First-principles data

hybrid DFT (HSE06) gives orthorhombic gold(II) sulfate in Pbca, no. 61 a calculated direct gap Eg^dir of 3.12 eV, a calculated electronic band gap Eg with SOC included of 3.14 eV and a calculated minimum direct band gap with spin-orbit coupling of 3.14 eV.

DFT (r2SCAN) gives monoclinic manganese(II) iodate in P21, no. 4 a calculated direct gap Eg^dir of 2.07 eV and a calculated electronic band gap Eg with SOC included of 2.00 eV.

hybrid DFT (HSE06) predicts that rhombohedral BaFe2O(BO3)2 in R32, no. 155 has a calculated direct gap Eg^dir of 4.62 eV.

GW (G0W0@r2SCAN) predicts that rhombohedral Li4OsH6 in R-3c, no. 167 has a calculated direct gap Eg^dir of 4.68 eV, a VBM quasiparticle weight Z of 0.76, a quasiparticle weight at the conduction band minimum of 0.81, a calculated electronic band gap Eg with SOC included of 4.41 eV and a calculated minimum direct band gap with spin-orbit coupling of 4.41 eV.

hybrid DFT (HSE06) predicts that RbCuRuF6 in C2/c has a calculated direct gap Eg^dir of 2.43 eV.

hybrid DFT (HSE06) gives Mg3NF3 in Pm-3m a calculated direct gap Eg^dir of 5.36 eV and a calculated electronic band gap Eg with SOC included of 5.36 eV.

hybrid DFT (HSE06) predicts that tetragonal silver(I) sulfide in P4/nmm, no. 129 has a calculated direct gap Eg^dir of 2.33 eV and a calculated electronic band gap Eg with SOC included of 1.10 eV. Experiment gives Ag2S (P21/c) a band gap of 1.0 eV (diffuse reflectance spectroscopy). Experiment gives Ag2S (monoclinic, P21/c) a band gap of 1.0 eV.

hybrid DFT (HSE06) gives Li2UMo2O10 in P-1 a calculated direct gap Eg^dir of 4.63 eV, a calculated electronic band gap Eg with SOC included of 4.30 eV and a calculated minimum direct band gap with spin-orbit coupling of 4.31 eV.

hybrid DFT (HSE06) predicts that tetragonal Tl5AtF8 in I-4, no. 82 has a calculated direct gap Eg^dir of 3.65 eV, a calculated electronic band gap Eg with SOC included of 3.18 eV and a calculated minimum direct band gap with spin-orbit coupling of 3.30 eV.

hybrid DFT (HSE06) gives Rb3Pm2DyTe6 in C2/m (remark: 4f levels left out) a calculated direct gap Eg^dir of 2.52 eV, a calculated electronic band gap Eg with SOC included of 1.62 eV and a calculated minimum direct band gap with spin-orbit coupling of 2.40 eV.

hybrid DFT (HSE06) gives Fe3OF5 in Cmmm a calculated direct gap Eg^dir of 1.59 eV.

hybrid DFT (HSE06) predicts that tetragonal Fr2SeI4 in I4/mmm, no. 139 has a calculated direct gap Eg^dir of 2.48 eV, a calculated electronic band gap Eg with SOC included of 2.31 eV and a calculated minimum direct band gap with spin-orbit coupling of 2.39 eV.